Simulation summary

Task: estimate the DFT (LDA) result for rock-salt NaI.
Answer: static dielectric constant 6.9
When it is measured, the static permittivity is 7.28 (NaCl type).

Task: estimate the revTPSS result for o-Ni4B3.
Answer: formation energy -0.34 eV/atom
In the lab, it shows a formation enthalpy of -179.1 kJ/mol (orthorhombic, 298 K).

Q: What does vdW-DF3-opt2 give for orthorhombic Re3B [Cmcm, #63]?
A: The volume is 12.4 Å³/atom.
As measured, it has a volume of 12.21 Å³/atom (diffraction).

Task: estimate the HSEsol result for C15 V2Hf.
Answer: bulk modulus 131 GPa
In the lab, it shows a bulk modulus of 117 GPa (sound velocity).

Q: What does r2SCAN+D3 give for marcasite-type OsP2 [Pnnm]?
A: The lattice constant a is 5.085 Å, the lattice constant b is 5.889 Å and the lattice constant c is 2.926 Å.
Experiment gives it a = 5.084, b = 5.874, c = 2.904 Å (120 K, diffraction, on the paper's own axes).

Task: estimate the DFT-PBEsol result for cubic Laves phase Pt2Ce.
Answer: net magnetic moment 0.20 μB/atom

Task: estimate the r2SCANh result for hcp Mg [P63/mmc].
Answer: lattice constant a 3.200 Å and lattice constant c 5.087 Å
As measured, it has a = 3.209, c = 5.21 Å (hcp, 298 K).

Task: estimate the r2SCAN+D4 result for orthorhombic CuLa3O2S3 [Pnma, #62].
Answer: lattice constant a 14.029 Å, lattice constant b 3.926 Å and lattice constant c 12.501 Å
When CuLa3O2S3 (Pnma) is measured, a = 14.032, b = 3.934, c = 12.521 Å (diffraction, on the paper's own axes).

Q: What does hybrid DFT (HSE06) give for Ni2MnIn [Fm-3m]?
A: The volume is 14.3 Å³/atom.
In experiments on Ni2MnIn (Fm-3m), the volume is 14.01 Å³/atom (diffraction).

Q: What does B3LYP give for rock-salt LiCl [Fm-3m] (remark: without LO-TO splitting)?
A: The highest zone-center phonon frequency is 134 cm-1.
As measured, LiCl (Fm-3m) has a highest zone-centre phonon of 201 cm⁻¹ (film, far-infrared transmission).

Task: estimate the revTPSS result for hexagonal Ti3GeC2 [P63/mmc, #194].
Answer: lattice constant a 3.078 Å and lattice constant c 17.742 Å
Measurements on it find a = 3.09, c = 17.76 Å.

Task: estimate the SCAN result for cubic SrN2O6 [Pa-3, #205].
Answer: lattice constant a 7.721 Å
In experiments on it, a = 7.826 Å (cubic).

Q: What does evGW0 give for monoclinic NaSb [P21/c, #14] (r2SCAN+rVV10 optimized structure)?
A: The calculated band gap is 1.20 eV.
Experiment gives NaSb (P21/c) a band gap of 0.82 eV.

Q: What does DFT-PBEsol give for CsCl-type TlBr?
A: The formation energy is -0.77 eV/atom.
As measured, TlBr (Pm-3m) has a formation enthalpy of -41.4 kcal/mol (single crystal, 298 K).

Q: What does revPBE+D3 give for cubic W2ZrO8 [P213, #198] (remark: D3 may have made this false)?
A: The formation energy is -2.36 eV/atom.

Task: estimate the B3LYP result for neighborite (MgNaF3).
Answer: volume 11.4 Å³/atom
In experiments on it, the volume is 11.29 Å³/atom (diffraction).

Q: What does vdW-DF-cx give for α-MoO3 (remark: without LO-TO splitting)?
A: The highest zone-center phonon frequency is 1027 cm-1.
Measurements on it find a highest zone-centre phonon of 996 cm⁻¹ (298 K, b_u Mo-O stretch, infrared).

Q: What does revPBE+D3 give for Ta2NiS5 [Cmcm]?
A: The lattice constant a is 3.350 Å, the lattice constant b is 11.631 Å and the lattice constant c is 14.945 Å.
Measurements on it find a = 3.415, b = 12.146, c = 15.097 Å (orthorhombic, earlier experimental structure determination, on the paper's own axes).

Task: estimate the r2SCAN+rVV10 result for hexagonal Pb3Y5 [P63/mcm, #193].
Answer: net magnetic moment 0.04 μB/atom

Task: estimate the hybrid DFT (HSE06) result for CrOCl [Pmmn] (on the r2SCAN+U+rVV10 structure).
Answer: calculated band gap 3.33 eV
Experimentally, CrOCl (Pmmn) has a band gap of 3.2 eV.

Q: What does DFT (r2SCAN) give for monoclinic IrNa2O3 [C2/m, #12]?
A: The spin moment of Ir is 0.45 μB.
When it is measured, the ordered moment is 0.22 μB (for Ir, zigzag order, neutron diffraction).

Q: What does rVV10 give for monoclinic WO3 [P21/c, #14] (remark: it relaxed far from the starting structure)?
A: The lattice constant a is 7.416 Å, the lattice constant b is 7.553 Å, the lattice constant c is 10.584 Å and the cell angle β is 133.16 degrees.
Measurements on it find a = 7.297, b = 7.528, c = 7.68 Å (monoclinic, powder, P21/n setting, XRD Rietveld refinement, on the paper's own axes).

Q: What does r2SCAN+rVV10 give for α-MoMnO4?
A: The volume is 13.9 Å³/atom.
In experiments on MoMnO4 (C2/m), the volume is 14.23 Å³/atom (diffraction).

Q: What does hybrid DFT (HSE06) give for ZnTe?
A: The isotropic shear modulus is 24.3 GPa, the isotropic Young's modulus is 62.2 GPa, the isotropic Poisson's ratio is 0.280, the elastic constant C11 is 68.6 GPa, the elastic constant C12 is 36.5 GPa and the elastic constant C13 is 36.5 GPa.
When it is measured, the shear modulus is 23.5 GPa, the Young's modulus is 61.1 GPa, the Poisson's ratio is 0.3 (isotropic average of measured elastic constants), the C11 is 71.3 GPa (cubic) and the C12 is 40.78 GPa (cubic, single crystal, 298 K).